HSE06@PBE gives SrPbCl4 (space group R-3m, no. 166) a calculated electronic band gap of 5.24 eV.
PBE0@PBE gives plumbous chloride (space group Fm-3m, no. 225) a calculated electronic band gap of 5.03 eV. Experiment gives PbCl2 (Pnma) a band gap of 4.86 eV (probably a direct gap, at an unstated temperature, from optical spectra, on microcrystals embedded in NaCl).
PBEsol predicts that KBiTi2O6 (space group I-42m, no. 121) has a calculated electronic band gap of 2.16 eV. Experimentally, K0.5Bi0.5TiO3 (alloy, P4mm) has an optical gap of 3.01 eV (ceramic, direct, (αhν)^2 plot, UV-visible Tauc plot).
r2SCAN+rVV10 gives LaGaAl2O6 (space group R3) a calculated electronic band gap of 4.75 eV.
PBE0@PBE predicts that ordered Sn1.5Ge0.5SiN4 (space group Pm, no. 6) (-0.8% biaxial strain in the (010) plane) has a calculated electronic band gap of 3.23 eV.
r2SCAN0 gives YScGaN3 (space group Imm2, no. 44) a calculated electronic band gap of 3.07 eV.
PBE gives strontium nitride iodide (space group R-3m, no. 166) a calculated electronic band gap of 1.76 eV.
revPBE predicts that ordered Ga0.25Sc0.75N (space group P-6m2, no. 187) has a calculated electronic band gap of 1.13 eV.
r2SCAN predicts that LiCuSi (space group P-62m, no. 189) has a calculated electronic band gap of 0.00 eV.
WC gives ordered Ga0.75Al0.25N (space group P3m1, no. 156) (-1.6% uniaxial strain along [0001]) a calculated electronic band gap of 2.42 eV. Measurements on Ga0.75Al0.25N (alloy, P63mc) find a band gap of 3.95 eV (film, 106 nm, 300 K, spectroscopic ellipsometry).
GW (G0W0@PBE) gives Cd2SeTe (space group P-4m2) (-2.4% biaxial strain in the (001) plane) a calculated electronic band gap of 1.02 eV.
LDA predicts that Ba2HfZrO6 (space group Fm-3m) has a calculated electronic band gap of 3.27 eV.
GW (G0W0@PBEsol) predicts that ordered GaP0.75As0.25 (space group Amm2, no. 38) (at 1.5 GPa) has a calculated electronic band gap of 1.88 eV. In the lab, GaP0.75As0.25 (alloy, F-43m) shows a band gap of 2.12 eV (300 K, indirect, single-crystal epitaxial film, optical measurement).
r2SCAN+D3(BJ) predicts that AlBP2 (space group R3m, no. 160) has a calculated electronic band gap of 0.82 eV.
GW (G0W0@PBE) gives Ga2YBN4 (space group P3m1, no. 156) a calculated electronic band gap of 2.04 eV.
PBE+D3(BJ) gives AgInCl4 (space group C2/m, no. 12) (+1.5% biaxial strain in the (100) plane) a calculated electronic band gap of 1.75 eV.
rVV10 gives FeC2N2S2 (space group P-1) (+0.8% biaxial strain in the (001) plane) a calculated electronic band gap of 0.38 eV. In experiments on unstrained FeC2N2S2 (C2/m), the band gap is 3.2 eV (powder, diffuse reflectance).
HSE06 gives Al2PSb (space group R3m) (-1.6% biaxial strain in the (0001) plane) a calculated electronic band gap of 0.95 eV.
HSE06@PBE gives MoSTe (space group R3m, no. 160) a calculated electronic band gap of 0.71 eV.
r2SCAN predicts that MoAl (space group Cmmm, no. 65) (+4.5% uniaxial strain along [100]) has a calculated electronic band gap of 0.00 eV.
HSE06@PBE predicts that ordered GaSe0.5S0.5 (space group P3m1, no. 156) (P3m1 order with 33% unlike pairs) has a calculated electronic band gap of 1.87 eV.
PBEsol predicts that wurtzite beryllium telluride (+0.75% biaxial strain in the (0001) plane) has a calculated electronic band gap of 2.16 eV. Experiment gives unstrained BeTe (zinc blende, F-43m) a band gap of 2.8 eV (300 K, indirect, optical reflection).
HSE06 predicts that magnesium difluoride (space group Pnma, no. 62) has a calculated electronic band gap of 8.30 eV. In the lab, MgF2 (P42/mnm) shows an optical gap of 11.8 eV (single crystal).
PBE predicts that PdAuAg2 (space group Pmm2, no. 25) (-2% biaxial strain in the (001) plane) has a calculated electronic band gap of 0.00 eV.
AM05 gives VAlO3 (space group R32, no. 155) a calculated electronic band gap of 0.00 eV.
PBE0 predicts that NaBiF2Cl2 (space group P4mm) has a calculated electronic band gap of 4.58 eV.
LDA gives a sheet of ZrPI a calculated electronic band gap of 1.54 eV.
RPBE predicts that titanium(III) nitride (space group P63/mmc, no. 194) (on the lattice of HfN) has a calculated electronic band gap of 0.00 eV. Experimentally, unstrained TiN (rock-salt (B1), Fm-3m) has a band gap of 0 eV (a metal, no gap).
HSE06@PBE gives Ge3Hf3N8 (space group P-6, no. 174) a calculated electronic band gap of 2.91 eV.
GW (G0W0@PBEsol) gives GeTi3O8 (space group P-4m2, no. 115) (on the lattice of HfTi3O8) a calculated electronic band gap of 3.63 eV.
r2SCAN predicts that L10 FeNi (at 10 GPa) has a calculated electronic band gap of 0.00 eV.
PBEsol gives Ba2PCl (space group R-3m, no. 166) (-1.5% biaxial strain in the (10-10) plane) a calculated electronic band gap of 0.92 eV.